1. Ba3PbO5 (#215): MS1 volume 21.5 Å³ per atom
2. ordered Sn0.25Ge0.75Se2 (#5): PBEsol volume 27.9 Å³ per atom
3. BaInAs (#62): SevenNet-0 (machine-learned potential) volume 33.4 Å³ per atom
4. CuInO3 (#160): r2SCAN+D4 volume 11.2 Å³ per atom
5. Y2TaNbSe8 (#5): PBEsol volume 23.8 Å³ per atom
6. Ba2PI (#166): MACE-MPA-0 (machine-learned potential) volume 40.9 Å³ per atom
7. cesium dichlorobromide (CsBrCl2) (#194): PBEsol volume 49.3 Å³ per atom
8. pyrite palladium diselenide: PBEsol volume 19.4 Å³ per atom [measured: PdSe2 (Pbca): volume 21.20 Å³/atom (diffraction)]
9. In4GaP5 (I-4): HSE06 volume 24.5 Å³ per atom
10. AgCu8 (#12): r2SCAN volume 12.1 Å³ per atom
11. ScTi4Ir5 (#123): r2SCAN volume 15.2 Å³ per atom
12. Mg3Mn2SnBr18 (#2): PBEsol (remark: doubtful: it relaxed to a cell whose proportions differ from the given one's by over 8%) volume 26.1 Å³ per atom
13. CsSe3 (#2): PBEsol volume 33.8 Å³ per atom
14. Ti3MoRu2 (#123): PET-OMat-S (machine-learned potential) volume 15.0 Å³ per atom
15. Tl3WO3F3 (#146): LDA volume 16.9 Å³ per atom
16. Cd2Si2PAs3 (#5): vdW-DF3-opt2 volume 23.6 Å³ per atom
17. NdP (Fm-3m): PBEsol volume 24.1 Å³ per atom [measured: volume 25.18 Å³/atom (diffraction)]
18. Ta2Pd3 (#139): SevenNet-l3i5 (machine-learned potential) volume 16.3 Å³ per atom
19. La6AuIn2 (#189): MACE-MPA-0 (machine-learned potential) volume 32.1 Å³ per atom
20. SnAt2 (#186): r2SCAN+rVV10 volume 42.8 Å³ per atom
21. VNiGa (#107): r2SCAN volume 12.4 Å³ per atom
22. In5Sn6 (#12): PBEsol volume 26.9 Å³ per atom
23. CaAg2SiSe4 (I222): r2SCAN volume 24.5 Å³ per atom
24. LaBi3In4O12 (#6): PBEsol volume 13.7 Å³ per atom